DFT results

crystal & symmetry & system & observed & functional & computed band-gap energy [eV] \\
\hline
PdTe$_5$ & P2/m, No. 10 & - & - & HSE06 hybrid DFT & 0.00 \\
Ti5CrRh4 & P4/mmm & - & - & HSE12 & 0.00 \\
UCoGe & Pnma & - & band gap = 0 eV (a metal, no gap) & rVV10 & 0.00 \\
TiPd & - & (100) surface slab, ~11 Å thick & - & HSE06 hybrid DFT & 0.00 \\
NiAuTe$_4$ & P2/m, No. 10 & - & - & PBEsol+DMFT & 0.00 \\
Ge$_2$ZrF$_8$ & C2/m, No. 12 & - & - & r2SCAN0 & 6.70 \\
CsAsH & C2/m & (010) surface, 14.1 Å film & - & HSEsol & 0.75 \\
(100) MgSc$_2$Au$_2$ surface & P4/mbm, No. 127 & thickness t = 19.1 Å & - & DFT (PBEsol) & 0.00 \\
TaNiSi & R-3m & (11-20) surface, 5.8 Å film & - & HSE06 hybrid DFT & 0.00 \\
InBiS & C2/m & sheet, 5 layers & - & HSE06+D3 & 1.29 \\
Ti$_4$HfGe$_3$ & I4/mcm, No. 140 & - & - & r2SCAN meta-GGA & 0.00 \\
CmCl3 & P63/m & (0001) surface, 6.2 Å film & - & HISS & 5.36 \\
SnS$_2$ & Fm$\bar{3}$m, No. 225 & - & SnS2 (hexagonal, P-3m1): band gap = 2.22 eV (300 K) & HSE12s & 0.00 \\
Sc$_6$SiSe$_3$S$_2$ & C2/m, No. 12 & - & - & r2SCAN+SOC & 0.00 \\
In$_3$GaAl$_4$N$_2$P$_6$ & Cm, No. 8 & - & - & HSE06 hybrid DFT & 0.00 \\
ordered In$_{0.25}$Ga$_{0.75}$Se & Cm, No. 8 & freestanding sheet, 2-layer slab & - & HSE06+D3 & 2.23 \\
(100) Sn$_5$Se$_5$S surface & C2/m, No. 12 & thickness t = 6.1 Å & - & HSE06 hybrid DFT & 0.00 \\
Sc$_3$Hf$_2$Ti$_3$N$_8$ & C2/m, No. 12 & - & - & r2SCAN meta-GGA & 0.00 \\
VNi$_2$Ge & - & (010) surface slab, thickness ≈ 8 Å, indices referred to the ordered cell, Pt substituted for the outermost Ni & - & HSE06 hybrid DFT & 0.00 \\
Ir$_2$Rh & I4/mmm, No. 139 & - & - & r2SCAN meta-GGA & 0.00 \\
Rb3Li2I5 & Immm & (010) surface, 6.1 Å film & - & DFT (PBEsol) & 3.58 \\
Y$_4$Cu$_4$O$_4$Se$_3$S & I4mm, No. 107 & - & - & GW (G₀W₀@HSE06) & 2.44 \\
Pt$_3$TeSe$_3$S$_2$ & Cm, No. 8 & - & - & LAK & 0.00 \\
L12 TaIr3 & Pm-3m & (311) surface, 3.5 Å film & - & HSE06 hybrid DFT & 0.00 \\
Mg3La3Pt2Pd & P-62m & (10-10) surface, 6.6 Å film & - & HSEsol & 0.00 \\
ZrRhGa & Amm2, No. 38 & - & - & HSEsol & 0.00 \\
Nb$_2$MnIr$_3$ & P2/m, No. 10 & - & - & HSE06 hybrid DFT & 0.00 \\
InSnSe$_3$ & P$\bar{1}$, No. 2 & - & - & HSE06 hybrid DFT & 0.00 \\
(110) WSb$_2$S surface & C2/m, No. 12 & thickness t = 12.5 Å & - & DFT (PBEsol) & 0.00 \\
(11$\bar{2}$0) RuCo$_2$Ag surface & P3m1, No. 156 & thickness t = 3.9 Å & - & r2SCAN meta-GGA & 0.00 \\
Ba$_2$In$_2$Bi$_2$P & C2/m, No. 12 & - & - & HISS & 0.00 \\
CN & - & (010) surface slab, thickness ~11 Å, Si replacing the outermost C atoms & - & r2SCAN meta-GGA & 0.00 \\